{"formula": "HfTi4N", "sg": "C2/c", "xc": "PBEsol", "magnetic moment [μB/atom]": 0.00}
{"formula": "Ag2GeS3", "sg": "Cc", "lab value": "Ag2GeS3 (Cmc21): volume = 22.06 Å³/atom (diffraction)", "xc": "r²SCAN", "volume [Å³/atom]": 22.2}
{"formula": "Ga3AlP4", "sg": "I-42m", "xc": "Boltzmann equation in the hybrid HSE06", "share of the lattice thermal conductivity that is tunnelling between modes at 300 K by the Boltzmann equation in HSE06 [%]": 0.00, "ratio of the best direction's lattice thermal conductivity to the worst's at 300 K by the Boltzmann equation in HSE06": 1.01, "lattice thermal conductivity in its worst direction at 300 K by the Boltzmann equation in HSE06 [W/(m K)]": 57.99, "mean width of the phonons, as a share of their frequency, in HSE06 at 300 K [%]": 0.6, "mean lattice thermal conductivity at 300 K by the Boltzmann equation in HSE06 [W/(m K)]": 58.25}
{"formula": "Mg4Te3Se", "sg": "P-43m", "case": "temperature: 300, bands: hse06, carriers: electrons, doping: 19", "xc": "phonons at Γ and the response to a field (r2SCAN+rVV10)", "static permittivity, as AMSET was given it": 7.1, "polar phonon's effective energy [meV]": 38}
{"formula": "C15 CaPt2", "sg": "Fd-3m", "xc": "r2SCAN with the coupling to phonons", "Sommerfeld coefficient γ in r2SCAN [mJ/(mol K²)]": 7.66}
{"formula": "hausmannite (Mn3O4)", "xc": "r2SCANh", "calculated band gap [eV]": 2.25}
{"formula": "La3S4", "sg": "I4/mmm", "xc": "r²SCAN", "shear modulus [GPa]": 32, "Young's modulus [GPa]": 82}
{"formula": "K3EuV2O8(100) surface", "sg": "P21/m", "xc": "r²SCAN", "ionization potential [eV]": 4.79}
{"formula": "Lu11Ge10", "sg": "I4/mmm", "xc": "r2SCAN, for the best-conducting or the mean polarisation", "remark": "above a zero of ε1 at 0.19 eV that is too damped to count", "energy of the lowest plasmon for the best-conducting or the mean polarisation [eV]": 15.97}
{"formula": "MnNb2O6", "sg": "Pbcn", "xc": "r²SCAN", "magnetic moment [μB/atom]": 0.00}
{"formula": "orthorhombic BeSiN2", "xc": "the Bethe-Salpeter equation (on r2SCAN's bands)", "binding energy of the lowest singlet exciton by the Bethe-Salpeter equation [eV]": 0.341, "height of the lowest singlet exciton above the lowest triplet [meV]": 27.2, "separation of the lowest singlet from the first that isn't dark [meV]": 4}
{"formula": "Sc5Zn2Sb", "sg": "Cmcm", "case": "gap: HSE06, wavelength: 365, period: 100, width: 30, height: 150", "xc": "Meep, on r2SCAN", "wire-grid extinction ratio at 365 nm [dB]": 20.7, "wire-grid transmittance at 365 nm [%]": 65}